Simulation summary

At the DFT-HSE06 level, SrInGeH (space group #156) shows a theoretical direct band gap of 1.145 eV.
According to SevenNet-0 (machine-learned potential), RhPt₂Cu (space group #47) (remark: without LO-TO splitting) has a highest optical phonon frequency at Γ of 175 cm-1.
At the DFT-r2SCAN level, Ti₈CN (space group #225) shows a unit cell dimension a of 8.380 Å, a crystallographic density Dx of 4.616 g/cc and a mean distance to the closest neighbouring atom of 2.256 Å.
At the GW (G0W0 from HSE06) level, SrAuF₅ (space group #2) shows a theoretical direct band gap of 7.267 eV.
According to DFT-PBEsol, Ge₃N₂ (space group #166) has a formation energy per atom of 0.39 eV atom⁻¹.
According to DFT-PBEsol, K₂SCl₄I₂ (space group #87) has an elastic constant C44 of 5.58 GPa, a highest Gamma-point phonon wavenumber of the calculated cell of 329.8 cm-1, a Poisson's ratio νH in the Hill approximation of 0.327, a longitudinal sound velocity vl (polycrystalline) of 2.450 km s⁻¹, a polycrystalline shear wave velocity of 1.241 km s⁻¹ and a Debye characteristic temperature from elastic data of 133.7 K.
According to DFT-PBEsol, MgIn₂HfO₆ (space group #146) (remark: doubtful) has a mh* (harmonic average over directions) of 2.679 m_0.
At the PET-OMat-S (machine-learned potential) level, Sc₂Se₃ (space group #12) shows a VRH shear modulus G of 31.08 GPa, a VRH Young's modulus of 76.98 GPa, a ΔE relative to R-3 of -15.72 meV/atom, a Poisson's ratio νH in the Hill approximation of 0.238, a longitudinal sound velocity vl (polycrystalline) of 4.512 km s⁻¹ and a polycrystalline shear wave velocity of 2.645 km s⁻¹.
At the DFT-PBEsol level, Li₄HgP₂ (space group #166) shows a lowest zone-centre optic mode frequency (negative when imaginary) of 32.57 cm-1, an ε∞ (isotropic average) of 7.111, an average κL at 300 K of 4.538 W/m-K, a κL perpendicular to c at 300 K of 4.513 W/m-K, a κph ∥ c at 300 K of 4.589 W/m-K and an isotopically pure lattice thermal conductivity κ_pure at 300 K, averaged over x, y and z of 4.600 W/m-K.
According to MACE-MPA-0 (machine-learned potential), CdGa4Bi4Se (space group R3m) has an elastic constant C44 of 14.03 GPa, a Poisson's ratio νH in the Hill approximation of 0.326, a longitudinal sound velocity vl (polycrystalline) of 3.077 km s⁻¹, a polycrystalline shear wave velocity of 1.563 km s⁻¹ and a Debye characteristic temperature from elastic data of 164.2 K.
At the DFT-r2SCAN level, HfGe₂ (space group #63) (uniaxial strain ε = -2% along [001]) shows a volume per atom of 17.7 Å³/atom. Experiment gives unstrained HfGe2 (Cmcm) a volume of 18.03 Å³/atom (diffraction).
At the DFT-PBEsol level, Y₅ScWO₁₂ (space group #1) shows a static dielectric constant of 23.5.
According to DFT-PBEsol, Ag₃Te₂ (space group #164) (remark: without LO-TO splitting) has a highest optical phonon frequency at Γ of 130 cm-1.
According to HSEsol, Ge7Sb (space group R3m) (remark: doubtful) has a density of states within about 0.4 eV of the Fermi energy of 0.290 states/eV per atom.
At the PET-OMAD-S (machine-learned potential) level, Ta₂CuAl (space group #139) shows a volume per atom of 15.4 Å³/atom.
According to r2SCAN+D3(BJ), VB₂F₈ (space group #12) has a maximum spin magnetic moment on a single atom of 2.453 Bohr magnetons.